Computed values

We ran r2SCAN meta-GGA on Ca₃Au₂Bi₂ (space group Cmmm, No. 65) and found that its shear modulus is 18 GPa and its Young's modulus (Y) is 49 GPa.
We ran r²SCAN+D4 on Ag₂TeBr₆ (space group R3̄, No. 148) and found that its formation energy per atom is -0.42 eV atom⁻¹.
We ran r2SCAN meta-GGA on ScAgGe (space group P6̄2m, No. 189) and found that its mean energy for a set of vacant lattice sites is 1.20 eV.
When CaCu4P2 (space group R-3m) is calculated with r2SCAN meta-GGA, the total magnetic moment per atom is 0.00 μB per atom.
When Ba₇In₃O₂ (001) (space group I4/mmm, No. 139) is calculated with r2SCAN meta-GGA, the work function is 2.64 eV.
We ran r2SCAN meta-GGA on Ti₂Ni₃Zn (0001) (space group P6₃/mmc, No. 194) and found that its r2SCAN-calculated oxygen adsorption energy ΔE_O is -1.496 eV.
When La₂₄In₇GaO₄₈ (021) (space group Cm, No. 8) is calculated with r2SCAN meta-GGA, the surface energy per unit area is 0.81 J m⁻².
We ran r2SCAN meta-GGA on TmCuAs₂ (space group P4/nmm, No. 129) and found that its average volume per atom is 18.1 Å^3/atom. Experimentally, it has a volume of 18.15 Å³/atom (295 K, diffraction).
When Ca₂₄MnRu₅O₃₆ (space group P3̄, No. 147) is calculated with r2SCAN meta-GGA, the formation energy per atom is -2.73 eV atom⁻¹.
When HfSi₂O₆ (011) (space group C2/c, No. 15) is calculated with r2SCAN meta-GGA, the surface energy per unit area is 1.46 J m⁻².
When UCr₂Al₂₀ (space group Fd3̄m, No. 227) is calculated with r2SCAN meta-GGA, the total magnetic moment per atom is 0.25 μB per atom.
We ran r2SCAN meta-GGA on Mg₃Ga₂O₆ (space group I4/mmm, No. 139) and found that its total magnetic moment per atom is 0.00 μB per atom.
When Nd₃NS₃ (space group Pnma, No. 62) is calculated with HSE06 hybrid DFT (remark: 4f levels left out), the calculated VBM–CBM gap is 1.91 eV.
We ran r²SCAN+rVV10 on Zn3In2S6 (space group P3m1) and found that its shear modulus is 26 GPa and its Young's modulus (Y) is 68 GPa.
When YTa(PO4)2(SO4) (space group Cc) is calculated with r2SCAN meta-GGA, the average volume per atom is 15.4 Å^3/atom.
When Ba₃Bi₂O₈ (space group R3̄m, No. 166) is calculated with HSE06 hybrid DFT, the calculated minimum vertical gap between the valence and conduction bands is 2.93 eV.